Simulation summary

Compound & Symmetry & System & observed & Functional & Remark & Average volume per atom [Å³/atom] \\
\hline
Cu$_3$Ni & Fm$\bar{3}$m & - & - & OFR2 & - & 11.1 \\
ordered Sn$_{0.25}$Ge$_{0.375}$Si$_{0.375}$ & Amm2 & - & - & SCAN & - & 24.6 \\
HgGaAlS$_3$Se & P1 & - & - & r2SCAN & - & 23.6 \\
ordered In$_{1.5}$Ga$_{0.5}$S$_{1.5}$Se$_{1.5}$ & R3 & (0001) in-plane biaxial strain of -3% & - & LDA & - & 21.5 \\
Al$_5$Zn & P$\bar{6}$m2 & - & - & LAK & - & 15.8 \\
MgAlIn2 & F222 & - & - & PET-OMat-S (machine-learned potential) & - & 22.8 \\
CaTaNO2 & P4mm, No. 99 & - & - & SevenNet-0+D3(BJ) (machine-learned potential) & doubtful: it relaxed to a cell whose proportions differ from the given one's by over 8% & 13.0 \\
SrAg3Ga2 & P6/mmm & - & - & PET-OMAD-S (machine-learned potential) & - & 20.1 \\
MgYNO & P4/mmm & - & - & LDA & - & 12.3 \\
MgLa2Y & P4mm & - & - & SevenNet-l3i5 (machine-learned potential) & - & 32.5 \\
ZrMoSi$_2$ & Pmc2$_1$ & - & - & HSE06 & - & 15.6 \\
MgSc$_2$Te$_4$ & R$\bar{3}$m & - & - & r2SCAN+rVV10+SOC & - & 28.9 \\
PtRh$_2$Cd & Cmmm & - & - & r2SCAN & - & 15.2 \\
As$_2$CuO$_4$ & P4/ncc & - & As2CuO4 (P42/mbc): volume 14.69 Å³/atom (diffraction) & SevenNet-0 (machine-learned potential) & not the ground state & 14.1 \\
CaZn$_3$SeTe$_3$ & R3m & (0001) in-plane biaxial strain of -1.6% & - & LDA & - & 28.3 \\
NaAg$_3$HfS$_4$ & P$\bar{4}$3m & - & - & optB88-vdW & - & 25.9 \\